First-principles data

Co4Au5 [I4/mmm], spin polarisation off by DFT (PBEsol) -> D(E) averaged from about 0.4 eV below to about 0.4 eV above EF 2.099 states/eV per atom, energy relative to the ferromagnetically initialized state 370.2 meV per Co atom
La4ZnAg2In [R-3m] by BEEF-vdW -> D(E) averaged from about 0.2 eV below to about 0.2 eV above EF 1.200 states/eV per atom
Fe4Pt3Mn [Pmmm] by DFT (r2SCAN) -> ΔEf -0.27 eV/atom
Tl2MnF5 [P4/mmm] by DFT (PBEsol) -> ρ_calc 6.333 g/cm³, average nearest-neighbor distance 2.165 Å, lattice parameter a 5.949 Å, c 4.139 Å, average Tl-site bond length (10 nearest neighbors) 2.963 Å
Ta4WMo3 [Fmmm] by EAM (force field) -> bulk modulus 223 GPa
Ta3N5 [Cmcm] by DFT (PBEsol) -> electron band mass 0.38 m_e
CoPt3 [Cmmm] by PET-OMat-S (machine-learned potential) -> V/N 14.7 Å^3/atom [observed: CoPt3 (Pm-3m): volume 14.06 Å³/atom (diffraction)]
Fe3CoMnNi [P4mm] by rMS-RPBEl -> magnetization M 1.91 μB/atom